- Hf2Sn2S3Se5 (space group P3m1), Bi substituting for Se (site 3 of 5), 1 in 15: MACE-MPA-0+D3(BJ) (machine-learned potential) substitution energy E_sub 2.24 eV
- MgCd2Te3 (space group P21): r2SCAN meta-GGA computed largest gap near EF 1.779 eV, computed E_gap (HOMO-LUMO) 1.779 eV
- Ga2Al3 (space group R-3m, rhombohedral), Sn_Al center (next to 6 Al and 6 Ga), 1 of 21 replaced: r²SCAN+SOC (remark: doubtful: it includes the strain energy of another functional's geometry) substitution energy E_sub 0.85 eV
- delta′-dititanium nitride (space group I41/amd, tetragonal): HSE06 hybrid DFT (remark: doubtful: it includes the strain energy of another functional's geometry) formation enthalpy -1.41 eV per atom [lab value: Ti2N (P42/mnm): formation enthalpy -397.4 kJ/mol (handbook value quoted as experimental)]